First-principles data

SrAg2Sn2 (space group I4/mmm, no. 139) / GGA-PBEsol (remark: without LO-TO splitting) / maximum zone-center phonon frequency (no LO-TO splitting): 174 cm-1
tetragonal lead titanate (space group P4mm, no. 99), -1.6% equibiaxial strain in (001) / GGA-PBEsol (remark: without LO-TO splitting) / maximum zone-center phonon frequency (no LO-TO splitting): 725 cm-1; vs observed: unstrained PbTiO3 (tetragonal perovskite, P4mm): highest zone-centre phonon 626.8 cm⁻¹ (ceramic, 300 K, unpolarised Raman)
ilmenite cadmium titanate (space group R-3, no. 148) / GGA-PBEsol (remark: without LO-TO splitting) / maximum zone-center phonon frequency (no LO-TO splitting): 676 cm-1; vs observed: highest zone-centre phonon 694 cm⁻¹ (powder, Raman spectroscopy)
ThCr2Si2-type ScCo2Si2 / PET-OMAD-S (machine-learned potential) (remark: without LO-TO splitting) / maximum zone-center phonon frequency (no LO-TO splitting): 493 cm-1
GaAlSb2 (space group P-4m2) / PET-OMat-S (machine-learned potential) (remark: without LO-TO splitting) / maximum zone-center phonon frequency (no LO-TO splitting): 318 cm-1
3R-copper indium oxide / GGA-PBEsol (remark: without LO-TO splitting) / maximum zone-center phonon frequency (no LO-TO splitting): 661 cm-1; vs observed: highest zone-centre phonon 678 cm⁻¹ (3-layer polytype, powder, Raman)
HfMoC (space group P3m1, no. 156) / PET-OMAD-S (machine-learned potential) (remark: without LO-TO splitting) / maximum zone-center phonon frequency (no LO-TO splitting): 634 cm-1
rocksalt zirconium monophosphide / GGA-PBEsol (remark: without LO-TO splitting) / maximum zone-center phonon frequency (no LO-TO splitting): 332 cm-1
fluorite CdF2 (space group Fm-3m) / PET-OMat-S (machine-learned potential) (remark: without LO-TO splitting) / maximum zone-center phonon frequency (no LO-TO splitting): 285 cm-1; vs observed: highest zone-centre phonon 315 cm⁻¹ (300 K, Raman scattering)
AlGaP2 (space group P-4m2, no. 115) / PET-OMAD-S (machine-learned potential) (remark: without LO-TO splitting) / maximum zone-center phonon frequency (no LO-TO splitting): 426 cm-1
gahnite (zinc aluminate), at 3 GPa / GGA-PBEsol (remark: without LO-TO splitting) / maximum zone-center phonon frequency (no LO-TO splitting): 769 cm-1; vs observed: ZnAl2O4 (Fd-3m) at ambient pressure: highest zone-centre phonon 758 cm⁻¹ (single crystal, Raman)
TiWMoAl5 (space group P4/mmm, no. 123) / GGA-PBEsol (remark: without LO-TO splitting) / maximum zone-center phonon frequency (no LO-TO splitting): 351 cm-1
cubic potassium calcium fluoride / GGA-PBEsol (remark: without LO-TO splitting) / maximum zone-center phonon frequency (no LO-TO splitting): 425 cm-1
SrBi3 (space group Pm-3m, no. 221) / GGA-PBEsol (remark: without LO-TO splitting) / maximum zone-center phonon frequency (no LO-TO splitting): 121 cm-1
wurtzite MgSe (space group P63mc), at 6 GPa / GGA-PBEsol (remark: without LO-TO splitting) / maximum zone-center phonon frequency (no LO-TO splitting): 324 cm-1
rocksalt zirconium carbide, at 12 GPa / GGA-PBE (remark: without LO-TO splitting) / maximum zone-center phonon frequency (no LO-TO splitting): 462 cm-1; vs observed: ZrC (Fm-3m) at ambient pressure: zone-centre TO phonon 13 THz (zone-centre optical mode, TO and LO not distinguished)
calcium selenide (space group Fm-3m, no. 225), at the lattice parameters of PbSe / GGA-PBEsol (remark: without LO-TO splitting) / maximum zone-center phonon frequency (no LO-TO splitting): 137 cm-1; vs observed: unstrained CaSe (Fm-3m): highest zone-centre phonon 168 cm⁻¹ (single crystal, infrared reflection)
potassium molybdate (space group Fd-3m, no. 227) / PET-OMAD-S (machine-learned potential) (remark: without LO-TO splitting) / maximum zone-center phonon frequency (no LO-TO splitting): 874 cm-1
TaSiC2 (space group R3m) / PET-OMAD-S (machine-learned potential) (remark: without LO-TO splitting) / maximum zone-center phonon frequency (no LO-TO splitting): 755 cm-1
CaCuS2 (space group P4/mmm, no. 123) / SevenNet-l3i5 (machine-learned potential) (remark: without LO-TO splitting) / maximum zone-center phonon frequency (no LO-TO splitting): 256 cm-1
perovskite potassium vanadium trifluoride / GGA-PBEsol (remark: not the ground state; without LO-TO splitting) / maximum zone-center phonon frequency (no LO-TO splitting): 469 cm-1
GaB2P3 (space group P3m1, no. 156) / GGA-PBEsol (remark: without LO-TO splitting) / maximum zone-center phonon frequency (no LO-TO splitting): 750 cm-1
SrCdGe (space group P-6m2, no. 187) / PET-OMat-S (machine-learned potential) (remark: without LO-TO splitting) / maximum zone-center phonon frequency (no LO-TO splitting): 183 cm-1
Mg3Sn2S2 (space group R-3m) / GGA-PBEsol (remark: without LO-TO splitting) / maximum zone-center phonon frequency (no LO-TO splitting): 369 cm-1